| Crystal | Space group | System | lab value | Method | Remark | Result |
|---|---|---|---|---|---|---|
| AuAg₄Al | #65 | - | - | PBEsol | - | volume per atom 16.4 Å3/atom |
| BaAuFeF6 | C2 | - | - | MVS | - | largest on-site spin moment 4.282 Bohr magnetons |
| (010)-oriented InAl₃As₃Sb surface | #8 | d_slab = 6.3 Å | - | HSE06 | - | nearest-neighbor distance averaged over all atoms 2.491 Å; slab thickness between the outermost nuclei 4.855 Å; min. internuclear distance 2.418 Å |
| perovskite calcium ferrate(IV) | #62 | - | ordered moment = 3.5 μB (for Fe, the larger of two Fe moments, in a spiral model, at 15 K, by neutron diffraction, on a powder) | mBEEF | - | density of states N(E) averaged over approximately E_F ± 0.4 eV 0.189 states/eV per atom; spin polarization near the Fermi level -1.99 %; largest on-site spin moment 3.303 Bohr magnetons |
| (0001)-oriented palladium surface | #166 | d_slab = 6.8 Å | Pd (fcc, Fm-3m): mean surface energy = 2.1 J/m² | HSE06 | doubtful: it includes the strain energy of another functional's geometry | γ_surf 1.22 J/m^2 |
| Ta2PtPd4 | C2/m | - | - | PBEsol | - | volume per atom 15.2 Å3/atom |
| (001)-oriented Y₄RhNi surface | #15 | d_slab = 10.1 Å | - | r²SCAN | - | workfunction 2.94 eV |
| (001)-oriented Pt₂Cu surface | #63 | d_slab = 3.9 Å | - | r²SCAN | - | nearest-neighbor distance averaged over all atoms 2.607 Å; slab thickness between the outermost nuclei 1.908 Å; min. internuclear distance 2.596 Å |
| Cd₂SeTe | #6 | - | - | HSE12 | - | theoretical widest DOS gap near the Fermi level E_F 1.372 eV; theoretical HOMO-LUMO gap 1.372 eV |
| (100)-oriented Pt₂GeSi surface | #26 | d_slab = 9.1 Å | - | HSE06 | doubtful: it includes the strain energy of another functional's geometry | γ_surf 1.44 J/m^2 |
| (100)-oriented Sc₂S₂Se surface | #71 | d_slab = 11.1 Å | - | HSE06 | - | theoretical band gap 2.10 eV |
| Ta₂NbWS₈ | #156 | antimony dopant on a tantalum site (Sb_Ta) (site 2 of 2), site fraction 1/6 | - | rVV10 | - | unit-cell edge length a 3.365 Å; c-axis length 24.66 Å; average distance from the dopant site to its 6 nearest neighbors 2.705 Å; volume change per atom 2.172 % |
| Ti₃Co₄Ag | #12 | - | - | PBEsol | - | unit-cell edge length a 7.174 Å; cell length b 4.149 Å; c-axis length 7.184 Å; D_calc 8.017 g/cm³; nearest-neighbor distance averaged over all atoms 2.439 Å; mean bond length at the Ti site for 8-fold coordination 2.520 Å |
| (10-10)-oriented Ca₂IrZn₆ surface | #164 | d_slab = 9.6 Å | - | PBEsol | - | workfunction 2.98 eV |
| (001)-oriented ScNi₈P₂ surface | #12 | d_slab = 13.4 Å | - | vdW-DF-cx | - | density of states N(E) averaged over approximately E_F ± 0.2 eV 0.680 states/eV per atom |
| PtCdAg₃ | #8 | - | - | HSE06 | - | volume per atom 17.5 Å3/atom |
| FeCo2NiSe6 | R3 | Mn substituting for Co (site 2 of 2), 1 in 6 | - | PBEsol | - | density of states N(E) averaged over approximately E_F ± 0.4 eV 0.747 states/eV per atom; spin polarization near the Fermi level -2.45 %; net spin magnetic moment per cell 3.308 Bohr magnetons; largest on-site spin moment 2.369 Bohr magnetons |
| Mg8Bi | I4/mmm | (101) surface, 12.1 Å film | - | HSEsol+SOC | doubtful: it includes the strain energy of another functional's geometry | γ_surf 0.72 J/m^2 |
| Pb₂CdSTe₂ | #164 | - | - | r²SCAN | - | volume per atom 29.7 Å3/atom |
| Pd₄Au₄Bi | #139 | - | - | vdW-DF-C09 | doubtful: it includes the strain energy of another functional's geometry | E_f -0.08 eV atom⁻¹ |
| beta-magnesium molybdate | - | phosphorus dopant on a magnesium site (P_Mg) (site 1 of 2), P doping level: 12.5% | - | PBEsol | doubtful: differences from other cells or methods may come from unequal k-meshes, smearings or other settings | largest on-site spin moment 0.397 Bohr magnetons |
| (110)-oriented Nb₂WMo₆ surface | #12 | d_slab = 8.4 Å | - | HSE03 | - | density of states N(E) averaged over approximately E_F ± 0.2 eV 0.705 states/eV per atom |
| (001)-oriented Ti₂Au surface | #139 | d_slab = 16.7 Å | - | HSE03 | - | density of states N(E) averaged over approximately E_F ± 0.2 eV 1.023 states/eV per atom |
| Ti₄Ir₃ | #148 | - | - | r²SCAN+SOC | doubtful: it includes the strain energy of another functional's geometry | E_f -0.85 eV atom⁻¹ |
| Ir₅Al₆ | #12 | zinc dopant on an aluminum site (Zn_Al) (12-fold site), site fraction 1/18 | - | PBEsol | - | density of states N(E) averaged over approximately E_F ± 0.4 eV 0.254 states/eV per atom |
| Hf₃ZrIr₄Sb₄ | #111 | - | - | r²SCAN | - | θ_D^el 283.3 K |
| BaRhSbO₆ | #149 | sulfur dopant on an oxygen site (S_O), S doping level: 5.56% | - | TASK | - | net spin magnetic moment per cell 6 Bohr magnetons; largest on-site spin moment 1.157 Bohr magnetons |
| La₄InGa₂ | #166 | - | - | PET-OMat-S (machine-learned potential) | - | E_f -0.42 eV atom⁻¹ |
| ZnAs2 | P21/c | Mn substituting for Zn (site 1 of 2), 1 in 8 | - | PBEsol+DMFT | - | largest long-lived d-shell local moment in the paramagnetic state 4.651 Bohr magnetons; largest instantaneous d-electron local moment 4.692 Bohr magnetons |
| (100)-oriented MgLaNO surface | #29 | d_slab = 14.2 Å | - | r²SCAN+D3(BJ)-ATM | - | γ_surf 1.02 J/m^2 |
| (0001)-oriented CrRh₃ surface | #194 | d_slab = 4.2 Å | - | r²SCAN | doubtful | net magnetization 0.29 Bohr magnetons per atom |
| Cd₃HgZn₆S₁₀ | #6 | - | - | LDA | doubtful: it includes the strain energy of another functional's geometry | E_f -0.81 eV atom⁻¹ |